First-principles data

cubic intermetallic V2WTi (#225), at p = 3 GPa
functional: SG4
remark: without LO-TO splitting
highest phonon wavenumber at q = 0 (without LO–TO splitting): 267 cm⁻¹

orthorhombic YOF (#62)
functional: PBEsol
D_calc: 5.106 g/cm³
average nearest-neighbor distance: 2.260 angstrom
a-axis lattice constant: 7.693 angstrom
b-axis length: 3.677 angstrom
c-axis lattice parameter: 5.698 angstrom
mean distance d_avg of the 7 nearest atoms from the Y site: 2.285 angstrom
lab value: YOF (rhombohedral, R-3m): density = 5.23 g/cm³ (powder, X-ray density, X-ray diffraction)

cubic intermetallic TiTaNb2 (#216)
functional: PET-OMat-S (machine-learned potential)
mean atomic volume: 18.0 Å3/atom

Fe5Co (P-62m)
functional: HSE06
remark: doubtful: the reference from which the result counts may be unsound
alloy formation energy referenced to the P63/mmc phases of cobalt and iron: 199.8 meV per atom

orthorhombic CsClF2 (#58)
functional: r2SCAN
remark: doubtful
electron effective mass m*: 3.48 m₀

trigonal CsGeSbI6 (#149)
functional: LDA
remark: doubtful: it relaxed to a cell whose proportions differ from the given one's by over 8%
computed band gap: 2.03 eV

rhombohedral ordered Cd0.2Hg0.6Zn0.2S (#160), at p = 1 GPa
functional: GW (G0W0@r2SCAN)
computed band gap: 0.75 eV

tetragonal intermetallic MgAg2Cu (#139), (110) biaxial strain, ε = +2.4%
functional: r2SCAN+SOC
mean atomic volume: 16.4 Å3/atom

tetragonal ordered Mg0.5Cd0.25Zn0.25Se (#121)
functional: r2SCAN
electron effective mass m*: 0.17 m₀

tetragonal intermetallic VWRh6 (#123)
functional: r2SCAN+SOC
formation energy: -0.33 eV/atom

FeGa2Se4 (I-4)
functional: PET-OMat-S (machine-learned potential)
formation energy: -0.44 eV/atom

tetragonal hafnium telluride (Hf3Te2) (#139), under uniaxial strain of +1.5% in the [100] direction
functional: LDA
mean atomic volume: 23.3 Å3/atom

tetragonal CaMgAgAlS4 (#82)
functional: r2SCAN
computed band gap: 2.70 eV

BeZnSeTe (Pmm2)
functional: r2SCAN
a-axis lattice constant: 3.979 angstrom
b-axis length: 4.009 angstrom
c-axis lattice parameter: 5.685 angstrom
D_calc: 5.145 g/cm³
average nearest-neighbor distance: 2.386 angstrom
shortest Zn–neighbor distance in the first coordination shell: 2.464 angstrom

monoclinic Te5Se3O16 (#6)
functional: rVV10
remark: doubtful
direction-averaged hole mass m_h (harmonic mean): 1.343 m₀

hexagonal calcium niobium sulfide (Ca4Nb2S9) (#176)
functional: PBEsol
D_calc: 2.947 g/cm³
average nearest-neighbor distance: 2.489 angstrom
a-axis lattice constant: 6.708 angstrom
c-axis lattice parameter: 18.35 angstrom
mean first-shell distance ⟨R⟩ for the S site: 2.602 angstrom

wurtzite InP (#186), under uniaxial strain of -0.75% in the [1-100] direction
functional: GFN1-xTB (tight binding)
remark: without LO-TO splitting
highest phonon wavenumber at q = 0 (without LO–TO splitting): 338 cm⁻¹
lab value: InP (F-43m): highest zone-centre phonon = 304 cm⁻¹ (at room temperature, by Raman scattering, on a single crystal)

chalcopyrite CuBS2, (100) plane strained biaxially by +2.25%, remaining dimensions unchanged
functional: r2SCAN-L
strain energy: 10.70 meV per atom
mean in-plane normal stress in the tension-positive convention: 5.449 GPa

orthorhombic strontium europium iridium germanide (SrEuIr4Ge4) (#65)
functional: r2SCAN
B_0: 115 GPa

In2GaAlP4 (Pm), -3% uniaxial strain along [010], other dimensions held
functional: GFN1-xTB (tight binding)
minimum optical phonon frequency ω_min at the Γ point (imaginary modes negative): 37.59 cm⁻¹

tetragonal WMoVCrC2 (#99)
functional: r2SCAN
D_calc: 10.20 g/cm³
average nearest-neighbor distance: 2.065 angstrom
a-axis lattice constant: 3.016 angstrom
c-axis lattice parameter: 7.280 angstrom
mean distance d_avg of the 5 nearest atoms from the W site: 2.163 angstrom

rhombohedral cadmium zinc telluride (CdZn6Te7) (#160)
functional: PET-OMAD-S (machine-learned potential)
mean atomic volume: 28.8 Å3/atom

hexagonal intermetallic YHfPt4Zn2 (#187)
functional: PBEsol
B_0: 162 GPa

Sc4In3N7 (R3m), -4.5% uniaxial strain along [0001], other dimensions held
functional: r2SCAN
static relative permittivity: 33.8

rhombohedral intermetallic Ti3Mo3RhCu (#146)
functional: WC
average DOS within approximately ±0.2 eV of the Fermi level: 0.832 states/eV per atom

orthorhombic cobalt manganese boride (CoMn3B2) (#42), using the PdMn3B2 cell parameters
functional: PBEsol
remark: doubtful: two programs disagree under PBEsol
magnetic moment per atom: 0.59 μB/atom

tetragonal YNi2GeP (#107)
functional: r2SCAN
average DOS within approximately ±0.2 eV of the Fermi level: 0.432 states/eV per atom
orientationally averaged unscreened plasma frequency: 4.755 eV
Drude plasma frequency for light polarized in the basal plane: 4.181 eV
ħω_p,c: 5.733 eV
orientationally averaged ρλ figure of merit: 12.25 10⁻¹⁶ Ω m²
ρλ perpendicular to the c-axis: 14.80 10⁻¹⁶ Ω m²

orthorhombic Cu3TaS2Te2 (#35), +3% strain along [010], no Poisson relaxation
functional: r2SCAN
remark: without LO-TO splitting
highest phonon wavenumber at q = 0 (without LO–TO splitting): 409 cm⁻¹

orthorhombic strontium manganese lead germanide (Sr2Mn4PbGe3) (#38)
functional: r2SCAN
remark: doubtful: it relaxed to a cell whose proportions differ from the given one's by over 8%; without LO-TO splitting
highest phonon wavenumber at q = 0 (without LO–TO splitting): 224 cm⁻¹

tetragonal intermetallic PtAl4Sn (#123)
functional: r2SCAN+rVV10
average DOS within approximately ±0.2 eV of the Fermi level: 0.238 states/eV per atom

cubic intermetallic LiAgZn2 (#225)
functional: HSE06
mean atomic volume: 15.2 Å3/atom

Sc4PAsBi2 (P2/m), at 1 GPa
functional: MACE-MPA-0 (machine-learned potential)
remark: without LO-TO splitting
highest phonon wavenumber at q = 0 (without LO–TO splitting): 312 cm⁻¹